Simulation summary

When Cu3BiS3 in P212121 (-3.6% biaxial strain in the (100) plane, other dimensions held) is calculated with PBE, the calculated E_g is 0.44 eV. Experimentally, unstrained Cu3BiS3 (P212121) has an optical gap of 1.45 eV (approximate value). We ran HSE06@PBE on rhombohedral Li2TaNbO6 in R3 ((0001) plane strained biaxially by -2%) and found that its calculated direct band gap is 5.551 eV. We ran PBEsol on monoclinic Ni3AuCu2Sn2 in Pm and found that its ΔE_f is -0.11 eV atom⁻¹. We ran rev-vdW-DF2 on Sn2SSe in Pmn21 (-2% biaxial strain in the (010) plane) and found that its calculated direct band gap is 0.700 eV. We ran MEAM (force field) on monoclinic MnFe2Ni3 in P2/m ((001) in-plane biaxial strain of +3%, no out-of-plane cell relaxation) and found that its strain energy is 23.25 meV atom⁻¹ and its average in-plane stress (tensile positive) is 9.908 GPa. We ran SevenNet-l3i5 (machine-learned potential) on rock salt InAs ((111) in-plane biaxial strain of +1.6%, no out-of-plane cell relaxation) (remark: without LO-TO splitting) and found that its highest Γ-point phonon frequency is 30 1/cm. In the lab, unstrained InAs (zincblende, F-43m) shows a highest zone-centre phonon of 217.4 cm⁻¹ (300 K, polarized micro-Raman). When CaH2 in P42/mnm is calculated with HSEsol, the calculated E_g is 3.68 eV. When orthorhombic TiSnSe4 in Imma ((001) in-plane biaxial strain of -2.25%, no out-of-plane cell relaxation) is calculated with PBEsol, the ⟨d_NN⟩ is 2.572 angstrom, the minimum first-shell distance around Sn is 2.675 angstrom and the distance from Sn to its farthest first-shell neighbor is 2.750 angstrom. When orthorhombic SnSi2O6 in C222 (uniaxially strained by -1.2% along [010]) is calculated with MACE-MPA-0 (machine-learned potential), the V/N is 16.4 Å3/atom. We ran LDA on hexagonal VSSe in P-6m2 ((0001) in-plane biaxial strain of +2%, no out-of-plane cell relaxation) and found that its electronic density of states near the Fermi level (within about 0.2 eV) is 0.674 states/eV per atom, its spin polarisation of the electronic states near the Fermi level is -25.11 % and its maximum local spin moment is 0.815 μB. When monoclinic GaAl6P7 in Cm ((010) in-plane biaxial strain of -3%, no out-of-plane cell relaxation) is calculated with MACE-MPA-0+D3(BJ) (machine-learned potential), the strain energy is 28.15 meV atom⁻¹ and the average in-plane stress (tensile positive) is -7.931 GPa. We ran vdW-DF-cx on natrite (Na2CO3) and found that its V/N is 11.7 Å3/atom. In the lab, Na2CO3 (C2/m) shows a volume of 11.39 Å³/atom (110 K, diffraction).